Task: estimate the HISS result for ZnMgGe2As4 (I-4, tetragonal).
Answer: electron effective mass m* 0.10 m_e

Q: What does r2SCAN meta-GGA give for Pb2SiGe3 (Cm) (at 4 GPa)?
A: The maximum distance from Ge to its first-shell neighbors is 2.683 angstrom and the change in cell volume is -6.451 %.

In the lab, Pt2La (Fd-3m) shows a volume of 19.58 Å³/atom (diffraction).
Q: What does DFT (PBEsol) give for C15 Pt2La?
A: The cell volume per atom is 19.4 Å3/atom.

Q: What does DFT (PBEsol) give for CaSr2O3 (P-3m1, trigonal)?
A: The hole effective mass m_h* harmonically averaged over directions is 0.807 m_e, the Voigt–Reuss–Hill shear modulus is 63.85 GPa, the Hill-averaged Young's modulus is 157.8 GPa, the elastic modulus C11 is 179.8 GPa and the elastic modulus C12 is 57.68 GPa.

Task: estimate the DFT (PBEsol) result for PbHgLi2O4 (I-42m, tetragonal) (remark: doubtful: the gap is so narrow that the bands may be inverted).
Answer: electron effective mass m* 0.16 m_e

Experimentally, BiSCl (Pnma) has a density of 6.04 g/cm³ (298 K, X-ray).
Task: estimate the HSE06+D3 result for BiSCl (P3m1).
Answer: ρ 5.326 g/cm³, mean NN distance 2.775 angstrom, a 4.022 angstrom, c-axis lattice parameter 6.152 angstrom and Cl-site bond length averaged over the 3 nearest neighbours 2.908 angstrom

Q: What does SevenNet-l3i5+D3(BJ) (machine-learned potential) give for PbSnSr2O6 (Cm, monoclinic)?
A: The formation enthalpy is -2.01 eV atom⁻¹.

Task: estimate the DFT (PBEsol) result for scandium monogermanide (Cmcm, orthorhombic) ([001]–[100] shear strain: +3%).
Answer: computed band-gap energy 0.00 eV

Task: estimate the HSE06 hybrid DFT result for Ag2SrS2 (P-3m1, trigonal).
Answer: computed band-gap energy 1.83 eV

Q: What does HSE06 hybrid DFT give for Cs4KClI4 (Immm)?
A: The cell volume per atom is 54.1 Å3/atom.

Q: What does r2SCAN meta-GGA give for SrCa2LiN (P4/mmm)?
A: The ρ is 2.343 g/cm³, the mean NN distance is 2.736 angstrom, the a is 4.972 angstrom, the c-axis lattice parameter is 5.410 angstrom and the Li-site bond length averaged over the 12 nearest neighbours is 3.621 angstrom.

Task: estimate the HSE06 hybrid DFT result for ordered Sn2.5Ge0.5C2 (I-4m2, tetragonal).
Answer: cell volume per atom 18.0 Å3/atom

Q: What does HSE06 hybrid DFT give for Al3CuRu2 (Pm, monoclinic) (lattice fixed to that of Ag2CuAl3)?
A: The computed band-gap energy is 0.00 eV.

Q: What does HSE06 hybrid DFT give for 2H-barium nickelate ([0001] axis strained uniaxially by -2%)?
A: The mean transverse normal strain is 0.302 %.

Task: estimate the DFT (PBEsol) result for NiIrSrP2 (I-4m2, tetragonal).
Answer: bulk modulus B 88 GPa

Task: estimate the HSE06 hybrid DFT result for SrBa3Ge2Se8 (Pm, monoclinic).
Answer: computed minimum vertical band gap 2.492 eV

Q: What does HSE06 hybrid DFT give for Al10TiW (P312, trigonal)?
A: The formation enthalpy is -0.19 eV atom⁻¹.

Task: estimate the HSE06 hybrid DFT result for La2Al3Ga (Pmm2).
Answer: computed band-gap energy 0.00 eV

Q: What does SevenNet-l3i5 (machine-learned potential) give for ZnNiRuTa (F-43m, cubic)?
A: The cell volume per atom is 14.3 Å3/atom.

As measured, unstrained InLiCs2Cl6 (R-3m) has a highest zone-centre phonon of 321 cm⁻¹ (powder, Raman).
Q: What does HSE06 hybrid DFT give for InLiCs2Cl6 (P-3m1, trigonal) ([1-100] axis strained uniaxially by +0.75%) (remark: without LO-TO splitting)?
A: The top zone-centre optical mode is 325 1/cm.

Q: What does r2SCAN meta-GGA give for Zn2MgBeS4 (P-42m, tetragonal) ((100) in-plane biaxial strain of -1.5%)?
A: The c-axis lattice parameter is 5.182 angstrom, the ρ is 3.256 g/cm³, the mean NN distance is 2.221 angstrom, the minimum first-shell distance around S is 2.142 angstrom, the maximum distance from S to its first-shell neighbors is 2.399 angstrom and the out-of-plane strain normal to (100) is 1.639 %.

Q: What does r2SCAN+D3(BJ)-ATM give for SnTaSSe3 (P3m1, trigonal)?
A: The cell volume per atom is 23.7 Å3/atom.

Task: estimate the HSE06 hybrid DFT result for Ga2AgW (P4/mmm, tetragonal).
Answer: formation enthalpy 0.24 eV atom⁻¹

Q: What does r2SCAN meta-GGA give for Ba2ZnH6 (P-3m1)?
A: The formation enthalpy is -0.46 eV atom⁻¹.

Q: What does HSE06 hybrid DFT give for Na2SnCl4F2 (C2/m)?
A: The computed band-gap energy is 4.14 eV.

Q: What does HLE16 give for Ag2BaSiTe2SSe (Cm, monoclinic)?
A: The hole effective mass m_h* harmonically averaged over directions is 0.663 m_e.

Task: estimate the rVV10 result for Hf2Se3Te (P3m1) (-0.75% uniaxial strain along [1-100]).
Answer: cell volume per atom 27.0 Å3/atom

Task: estimate the rigid-ion Morse (force field) result for SnTiO4 (I-4m2, tetragonal) ((001) in-plane biaxial strain of +1.5%).
Answer: E_strain 5.652 meV/atom and average in-plane stress (tensile positive) 4.817 GPa

Task: estimate the r2SCAN meta-GGA result for ScK2SbTe3S (Pm, monoclinic).
Answer: a 7.590 angstrom, lattice constant b 4.234 angstrom, c-axis lattice parameter 8.325 angstrom, ρ 4.271 g/cm³, mean NN distance 2.951 angstrom and conventional unit-cell parameter β 106.5 degrees

Task: estimate the PET-OMat-S (machine-learned potential) result for InB5P4As2 (P3m1, trigonal).
Answer: formation enthalpy -0.18 eV atom⁻¹

Task: estimate the DFT (PBEsol) result for MgCaBaTe3 (Cmcm, orthorhombic) ((100) in-plane biaxial strain of -1.5%) (remark: without LO-TO splitting).
Answer: top zone-centre optical mode 277 1/cm

Task: estimate the r2SCAN+rVV10 result for GaAg2Y2 (Cmmm, orthorhombic).
Answer: near-Fermi-level density of states (DOS, window half-width ≈ 0.2 eV) 0.617 states/eV per atom